DFT results

formula	space group	system	experimental value	functional	remark	E_f [eV/atom]
Ge1 Mg2 O6 Sn1	No. 146	-	-	PBEsol	doubtful: it includes the strain energy of another functional's geometry	-2.22
C1 Hf1 N1 Nb1	No. 160	-	-	PBE	-	-1.14
C2 Mo1 N2 Ti6 W1	No. 5	-	-	PET-MAD-S 1.6 (machine-learned potential)	-	-0.97
Al2 As3 B3 In1 Sb3	No. 8	-	-	AM05	doubtful: it includes the strain energy of another functional's geometry	0.33
Mo1 Se1 Te1	No. 186	2D sheet, 1 layer	-	PBE	doubtful: it includes the strain energy of another functional's geometry	-0.46
Co1 Pt3 Si4	No. 8	-	-	MS2	doubtful: it includes the strain energy of another functional's geometry	-0.55
In1 O3 Sc1	No. 161	-	-	LDA	doubtful: it includes the strain energy of another functional's geometry	-2.90
K1 Li4 O5 Ta1	No. 2	-	-	PBEsol	-	-2.36
Nb1 S2 Se2 Ta1	No. 8	-	-	PET-MAD-S 1.6 (machine-learned potential)	doubtful: it includes the strain energy of another functional's geometry	-1.08
MnP-type PdGe	Pnma	-	-	PBEsol	doubtful: it includes the strain energy of another functional's geometry	-0.50
Al4 O10 Si1 Sn1	No. 38	-	-	LDA	doubtful: it includes the strain energy of another functional's geometry	-2.94
Bi1 Sb1 Se1 Te2	No. 160	2D sheet, 1 layer	-	PBEsol+D3	-	-0.11
Ag1 Cu1 Ni4 Te8	No. 216	-	-	LAK	doubtful: it includes the strain energy of another functional's geometry	-0.08
La1 O8 Sc1 Ta2	No. 5	-	-	PBEsol	doubtful: it includes the strain energy of another functional's geometry	-3.26
Mo1 N2 Nb1	No. 187	-	-	PET-OMAD-S (machine-learned potential)	-	-0.84
Mg1 O3 Si1	No. 12	-	Mg1 O3 Si1 (enstatite (α1), Pbca): formation enthalpy = -1550 kJ/mol, or -3.213 eV/atom (298 K)	PBEsol	-	-2.88
scheelite CaWO4	-	-	formation enthalpy = -1641 kJ/mol (tetragonal)	LDA	-	-2.97
TaVC2	P4/mmm	-	-	r2SCAN	-	-0.62
C1 Si1 Sn1 Ti1	No. 156	-	-	r2SCAN	doubtful	0.62
ordered PbTe0.5Se0.5	-	2D sheet	-	rev-vdW-DF2	-	-0.35
P3 Sn4	No. 166	-	-	PET-OMat-S (machine-learned potential)	-	-0.05
wulfenite (PbMoO4)	-	-	formation enthalpy = -1051.9 kJ/mol (wulfenite, 298.15 K)	PBE	-	-1.88
I1 Sb1 Se1	No. 62	-	formation enthalpy = -22.3 kcal/mol, or -0.322 eV/atom (vapour pressure measurement)	SevenNet-0+D3(BJ) (machine-learned potential)	-	-0.49
In1 N6 Sc5	No. 12	-	-	PET-OMAD-S+D3(BJ) (machine-learned potential)	-	-1.84
Mo1 N2 Ti1	No. 187	-	-	PBEsol	-	-1.25
C3 Si2 Sn1	No. 44	2D sheet, 1 layer	-	rev-vdW-DF2	-	0.60
Br3 Cl3 Cs2 Ga2	No. 42	-	-	MACE-MPA-0 (machine-learned potential)	doubtful: it relaxed to a cell whose proportions differ from the given one's by over 8%	-1.44
beta-quartz GeO2	P6222	-	GeO2 (P3121): formation enthalpy = -550 kJ/mol (298 K, thermochemical tables)	MACE-MPA-0+D3(BJ) (machine-learned potential)	-	-1.75
Ag1 H4 Na1 Pd1	No. 119	-	-	r2SCAN	-	-0.06
Hf2 S2 Se4 Zr1	No. 8	2D sheet, 1 layer	-	r²SCAN+rVV10	doubtful: it includes the strain energy of another functional's geometry	-1.59
Li2TaNbO6	R3	-	-	WC	-	-2.85
GeSi3	P3m1	-	-	PBEsol	-	0.02